When PbHgSTe (space group P4/mmm) is calculated with PET-OMAD-S (machine-learned potential), the V/N is 26.9 Å^3/atom. When TaNb2VO10 (space group Pm) (-2% uniaxial strain along [010]) is calculated with r2SCAN, the V/N is 13.4 Å^3/atom. We ran PBE on LiNaTa2O6 (space group R3) and found that its ρ_calc is 6.931 g/cm³, its nearest-neighbor distance averaged over all atoms is 2.001 Å, its cell length a is 5.398 Å, its c-axis length is 13.89 Å and its average distance from the Na site to its 3 nearest neighbors is 2.321 Å. We ran EAM (force field) on WMoCo6 (space group P-6m2) ([0001] axis strained uniaxially by -1%) and found that its elastic strain energy is 1.060 meV/atom and its uniaxial tensile stress (negative in compression) is -2.802 GPa. We ran PBE on SnP3 (space group R-3m) ([0001] axis strained uniaxially by +4.5%) and found that its lowest zone-centre optic mode frequency (negative when imaginary) is 72.63 cm-1. We ran PBEsol on paraelectric SnPS3 (+1.5% (001) biaxial strain) (remark: doubtful: it includes the strain energy of another functional's geometry) and found that its elastic strain energy is 4.642 meV/atom. We ran r2SCAN on TiW2NbO8 (space group Pmmm) ([010] axis strained uniaxially by +2%) and found that its maximum first-shell bond length around tungsten is 2.052 Å and its strain averaged over the two transverse directions is -0.428 %. We ran PBEsol on Ni2Ge (space group P63/mmc) and found that its density of electronic states g(E) within roughly 0.2 eV on either side of the Fermi level is 0.603 states/eV per atom. In the lab, MgO (Fm-3m) shows a static permittivity of 9.83 (300 K, capacitance at 1 kHz). We ran r2SCAN on B1 MgO and found that its static ε_r is 9.7. We ran PET-OMat-S (machine-learned potential) on Sn3Ge2C9 (space group R3m) and found that its V/N is 12.1 Å^3/atom. We ran PET-OMat-S (machine-learned potential) on D022 TaAl3 ([110] axis strained uniaxially by -1%) (remark: without LO-TO splitting) and found that its top zone-centre optical mode is 365 cm-1. When a sheet of GeBi2SeTe3 is calculated with PBE (remark: doubtful), the ionisation energy is 5.17 eV. We ran r2SCAN+D3(BJ)+SOC on HfZrS4 (space group P-4m2) and found that its lowest zone-centre optic mode frequency (negative when imaginary) is -74.52 cm-1. We ran rev-vdW-DF2 on CrPCl (space group P-6m2) (at 6 GPa) and found that its V/N is 17.5 Å^3/atom. We ran AM05 on LiMn2S4 (space group Fd-3m) ([110] axis strained uniaxially by -2.25%) (remark: doubtful) and found that its density of electronic states g(E) within roughly 0.4 eV on either side of the Fermi level is 0.464 states/eV per atom and its spin polarization near the Fermi level is -82.87 %. When YGaAl2O6 (space group R32) (+1% biaxial strain in the (0001) plane) is calculated with PBE, the lattice strain Δd/d_0 of the (0001) planes is -0.698 %. We ran PBE on MgCdSe2 (space group P3m1) (at the lattice parameters of MgZnSe2) and found that its nearest-neighbor distance averaged over all atoms is 2.523 Å and its average distance from the Cd site to its 4 nearest neighbors is 2.578 Å. When ScLuF6 (space group P2/m) is calculated with HSE06, the calculated VBM–CBM gap is 8.03 eV. When TlScS2 (space group P63/mmc) (+1% (0001) biaxial strain) is calculated with RPBE, the elastic strain energy is 1.348 meV/atom and the avg. in-plane stress (+ = tension) is 0.915 GPa. When Sn2AlBiO6 (space group Fm-3m) (at 6 GPa) is calculated with r2SCAN, the V/N is 12.2 Å^3/atom. We ran PBEsol+D3(BJ) on an isolated sheet of As2Te3 (uniaxial ε = -1.5% along the shortest lattice translation) and found that its EA is 3.98 eV. We ran MEAM (force field) on CoFe2Ni (space group P4mm) and found that its isotropic shear modulus μ (Hill approximation) is 66.22 GPa, its E_Hill is 177.8 GPa, its C11 is 304.5 GPa, its C12 is 96.33 GPa, its C13 is 159.8 GPa and its C33 is 248.4 GPa. We ran PBEsol on L10 MnNi (space group P4/mmm) (at 6 GPa) and found that its magnetization M is 0.00 μ_B/atom. We ran vdW-DF-C09 on Pb3SO6 (space group Cmcm) (remark: doubtful) and found that its directional harmonic mean hole mass ⟨1/m_h*⟩⁻¹ is 3.849 m0.